First-principles data

r2SCAN+rVV10 gives Mg2CdTeSe2 (Cc) a modulus of rigidity (G) of 15 GPa and a tensile modulus of 41 GPa.
HSE06 predicts that Cu₂GeTeS₂ (Cc, #9) has a calculated bandgap energy of 0.51 eV.
r2SCAN+rVV10 predicts that Mg₂CdO₃ (P3̄m1, #164) has a cell volume per atom of 10.5 Å³ per atom.
HSE06 gives CdMnSnO₄ (P4₁22, #91) a cell volume per atom of 13.2 Å³ per atom.
HSE06 gives MgBeO₂ (Pna2₁, #33) a calculated smallest direct gap of 6.55 eV.
r2SCAN+rVV10 predicts that CuIn3Se5 (P1) has a volumetric mass density of 5.54 g/cc, a decomposition energy (negative if stable) of 5 meV per atom and an E_coh of 3.44 eV/atom.
r2SCAN predicts that LaTi₇Ta₈C₁₆ (P1̄, #2) has a ΔHf of -0.71 eV/atom.
r2SCAN gives Ca3La2Ag3VF18 (Pm) a bulk modulus K of 39 GPa.
r2SCAN predicts that dilute-limit Ga incorporation in Ti₂TaC₃ (Pnma, #62) has a ΔH_sol(Ga) of 2.86 eV, a solution enthalpy ΔH_sol of Ga at the solid solubility limit of 3.08 eV and a V(cell with one Ga solute) − V(pristine cell) of 10.8 Å³.
r2SCANh predicts that Mg₄TiN₄ (P1̄, #2) has a calculated bandgap energy of 2.87 eV.
r2SCAN gives Ce2Co12Ge7 (P-6) a cell volume per atom of 13.7 Å³ per atom.
r2SCAN+U gives a (001)-oriented tetragonal spinel manganese orthotitanate surface a specific surface energy of 1.08 J/m².
r2SCAN predicts that V₆SiC₄ (Cmcm, #63) has a ΔHf of -0.62 eV/atom.
r2SCAN+U gives a (111)-oriented Cu₃Co₃Te₂O₁₂ surface (I2₁3, #199) (remark: may be polar) a specific surface energy of 1.08 J/m².
r2SCAN gives a (101)-oriented ErPt surface (Pnma, #62) a vacuum work function of 2.80 eV.
r2SCAN+rVV10 gives Sr3In8Sn3 (Immm) a cell volume per atom of 28.4 Å³ per atom.
r2SCAN predicts that Ga4Ge2O8(OH)F3 (Pc) has a net magnetic moment μ of 0.00 μB per atom.
r2SCAN gives a (131)-oriented YSc₅N₆ surface (C2/m, #12) an IP of 3.55 eV.
r2SCAN+rVV10 predicts that a (311)-oriented SrHgSiSe₄ surface (Ama2, #40) has a specific surface energy of 0.52 J/m².
a hybrid's calculation of manganese's light (HSE06 ΔSCF on r2SCAN+U's structure, scaled to measurement) gives MgGeTeO6 (P312) an Eem(Mn²⁺) of 2.132 eV.
an optimally tuned hybrid (PBE-based) gives lutetium orthotantalate (P2/c, #13) a short-range HFX fraction αSR (tuned) of 26.4 % and a position variance ⟨r²⟩ − ⟨r⟩² of the tuning Wannier function of 1.08 Å².
r2SCAN+rVV10 gives Tb₃InS (Pnma, #62) a bulk modulus K of 70 GPa.
r2SCAN gives Sn5Nb3O12F (P63/m) a cell volume per atom of 17.3 Å³ per atom.
PBEsol predicts that NaIrO3 (Cmcm) has a cell volume per atom of 11.2 Å³ per atom.